First-principles data

We ran MS0 on LaAuOS (Cmme) and found that its V/N is 19 A^3/atom.
When Mg5ZnTe6 (P-31m) (-1% uniaxial strain along [0001]) is calculated with SG4, the V/N is 25 A^3/atom.
When HfZrTiS₆ (R3) is calculated with optB88-vdW, the V/N is 21 A^3/atom.
When SnTiGe₂Te₂ (P4mm) is calculated with TM, the V/N is 22 A^3/atom.
When SrAgIn (Imm2) is calculated with HSE12s, the density of states N(E) averaged over approximately E$_F$ ± 0.2 eV is 0.457 states/eV per atom.
When AlB2-type MgB$_2$ is calculated with r²SCAN+D3(BJ), the density of states N(E) averaged over approximately E$_F$ ± 0.4 eV is 0.212 states/eV per atom, the directionally averaged bare plasma frequency is 7.195 eV, the unscreened plasma energy in the basal plane is 7.311 eV, the intraband plasma energy for polarisation parallel to the c axis is 6.957 eV, the direction-averaged resistivity scaling figure of merit (ρ$_{0λ}$) is 9.104 10⁻¹⁶ Ω m² and the resistivity–mean free path product in the basal plane is 8.525 10⁻¹⁶ Ω m². In experiments on it, the plasma energy is 6.3 eV (roughly, along c, from the spectral weight below 1.7 eV, at room temperature, by ellipsometry and reflectivity, on a single crystal) and the plasma energy is 6.3 eV (in the basal plane, 295 K, ellipsometry and reflectivity).
When HgZn5S3Te3 (P3m1) is calculated with DFT-PBEsol, the lowest optical-branch frequency at the BZ center (negative for an imaginary mode) is 15.38 cm^-1.
We ran WC on NiSiO$_3$ (R-3) and found that its highest spin moment of any atom is 1.591 μB.
When Ta3V2 (Fmmm) is calculated with DFT (r2SCAN), the density of states N(E) averaged over approximately E$_F$ ± 0.4 eV is 1.474 states/eV per atom.
When Sr$_2$AgCd (Amm2) is calculated with DFT-PBEsol, the bulk modulus K is 29 GPa.
We ran DFT (r2SCAN) on TaVSi$_2$ (P2/m) and found that its V/N is 14 A^3/atom.
When KPS$_3$ (Immm) is calculated with DFT-PBEsol, the formation energy from the elements is -0.7 eV atom⁻¹.
When Fe$_3$NiCo$_2$ (Cmmm) (lattice parameters set to Fe$_3$PtCo$_2$ values) is calculated with PET-OMat-S (machine-learned potential) (remark: without LO-TO splitting), the highest Γ-point phonon frequency is 241 cm^-1.
When Sn$_3$Ge$_2$SiN$_8$ (R3m) (at 1.5 GPa) is calculated with hybrid DFT (HSE06), the calculated direct gap E$_g$,dir is 2.068 eV.
We ran DFT-PBEsol on MgCdGe$_2$P$_4$ (I-4) and found that its hole effective mass (harmonic mean over directions) is 0.244 m_e, its Hill-averaged shear modulus G$_H$ is 33.48 GPa, its Young's modulus (Voigt–Reuss–Hill average) is 86.81 GPa, its single-crystal elastic constant C11 is 106.4 GPa and its single-crystal elastic constant C12 is 54.49 GPa.
When Cd2SnO4 (C2/m) is calculated with HISS, the average electron effective mass is 0.25 m_e. Experiment gives Cd2SnO4 (Fd-3m) an electron mass of 0.22 m_e (film, method of four coefficients).
We ran DFT (r2SCAN) on IrRhIn$_2$ (Pmmm) and found that its density of states N(E) averaged over approximately E$_F$ ± 0.2 eV is 0.300 states/eV per atom, its ⟨v$_F$⟩ is 6.807 10⁵ m/s, its directionally averaged bare plasma frequency is 5.331 eV and its direction-averaged resistivity scaling figure of merit (ρ$_{0λ}$) is 14.47 10⁻¹⁶ Ω m².
When In$_5$AlP$_4$As$_2$ (P3m1) (biaxially strained by +2.4% in the (0001) plane) is calculated with DD-RSH-CAM, the calculated band gap is 1.1 eV.
We ran B3LYP on Ba$_3$SrGe$_2$Te$_8$ (Pm) and found that its calculated direct gap E$_g$,dir is 1.709 eV.
We ran DFT (r2SCAN) on CuNb$_2$Sb$_3$ (P-4m2) (ε_[001] = -1.5%, uniaxial) and found that its calculated band gap is 0.0 eV.
When Nb$_2$CSb MAX phase is calculated with hybrid DFT (HSE06), the single-crystal elastic constant C33 is 303.4 GPa, the single-crystal elastic constant C44 is 128.3 GPa, the Poisson's ratio (Hill) is 0.288, the aggregate compressional wave velocity V$_P$ is 6.106 km s⁻¹, the polycrystalline transverse sound velocity is 3.332 km s⁻¹ and the Debye temperature from elastic wave velocities is 442.2 K.
When BaEu4Cd (P4/mmm) (on the lattice of BaEu4Y) is calculated with DFT-PBEsol, the magnetic moment per atom is 5.0 Bohr magnetons per atom.
We ran hybrid DFT (HSE06) on TlAlPAs (Cm) and found that its calculated direct gap E$_g$,dir is 0.865 eV.
We ran MACE-MPA-0 (machine-learned potential) on Ta$_3$TiVN$_5$ (P3m1) and found that its V/N is 10 A^3/atom.
When W$_2$SO$_5$ (P4mm) (+1.5% (110) biaxial strain, out-of-plane dimension fixed) is calculated with MACE-MPA-0 (machine-learned potential) (remark: doubtful: it relaxed to a cell whose proportions differ from the given one's by over 8%), the E$_{strained}$ − E$_{unstrained}$ is 2.097 meV atom⁻¹ and the average in-plane normal stress (+ tensile, − compressive) is 1.645 GPa.
We ran r²SCAN+SOC on WRu$_3$ (P6$_3$/mmc) and found that its V/N is 14 A^3/atom.
When ZrAl3-type Pd$_3$In (ε_[001] = +1%, uniaxial) is calculated with DFT (r2SCAN) (remark: without LO-TO splitting), the highest Γ-point phonon frequency is 198 cm^-1.
When AlB$_2$N$_3$ (I-4m2) (biaxially strained by +1% in the (001) plane) is calculated with PET-OMat-S (machine-learned potential), the E$_{strained}$ − E$_{unstrained}$ is 2.728 meV atom⁻¹ and the average in-plane normal stress (+ tensile, − compressive) is 5.819 GPa.
When SrCdCu4O6 (Pmm2) is calculated with DFT (r2SCAN), the density of states N(E) averaged over approximately E$_F$ ± 0.4 eV is 0.291 states/eV per atom.
We ran PET-OMat-S (machine-learned potential) on Mg$_2$PtPd (P4/mmm) (remark: without LO-TO splitting) and found that its highest Γ-point phonon frequency is 309 cm^-1.
We ran DFT (r2SCAN) on MgBeSi$_2$P$_4$ (I-4) and found that its lowest optical-branch frequency at the BZ center (negative for an imaginary mode) is 150.6 cm^-1, its mean electronic dielectric constant ε$_∞$ is 8.331 and its zero-frequency electronic refractive index (directional average) is 2.886.
We ran PET-MAD-S 1.6+D3(BJ) (machine-learned potential) on SbSe$_2$S$_3$F (P1) and found that its V/N is 25 A^3/atom.